DFT results

| Crystal | Symmetry | System | measured | Method | Remark | Result |
|---|---|---|---|---|---|---|
| cubic niobium-tin | - | neutral Sn on the Nb site (Sn_Nb), 32-site supercell, μ_Nb at the Nb-rich limit | - | DFT (PBEsol) | - | defect formation enthalpy ΔHf 1.1 eV |
| Ga2AlBAs4 | P3m1 | (11-20) face, 9.6 Å slab | - | PBE+D3(BJ) | - | CBM depth below vacuum 4.1 eV |
| TaWMo2P4 | Pmm2 | substitutional B impurity at the P site (B_P) (next to 2 Mo and 4 Ta), 6.25% B-doped | - | DFT-LDA | - | N(E) within ~0.4 eV of EF 0.371 states/eV per atom |
| C14 YOs2 | P63/mmc | - | formation enthalpy = -74.4 kJ/mol, or -0.257 eV/atom (powder, direct synthesis calorimetry at 1473 K) | vdW-DF | doubtful: it includes the strain energy of another functional's geometry | heat of formation -0.4 eV/atom |
| ordered Hf0.5Zr0.5O2 | P21/c | neutral Zr vacancy defect (Vac_Zr), supercell of 36 atoms | - | DFT (PBEsol) | - | average displacement of first-nearest-neighbor atoms away from the defect site 0.167 angstrom; largest displacement of a host atom 0.406 angstrom |
| TaVC | P3m1 | - | - | DFT (r2SCAN) | - | cell parameter a 3.013 angstrom; length of lattice vector c 4.727 angstrom |
| MgCdZnO3 | P3m1 | neutral O vacancy (next to 1 Mg and 3 Zn), 24-atom cell | - | DFT (PBE) | - | average displacement of first-nearest-neighbor atoms away from the defect site -0.037 angstrom; largest displacement of a host atom 0.050 angstrom |
| TiMoN2 | P-6m2 | (11-20) face, 8.6 Å slab | - | DFT-LDA | doubtful: it includes the strain energy of another functional's geometry | surface formation energy 3.2 J/m^2 |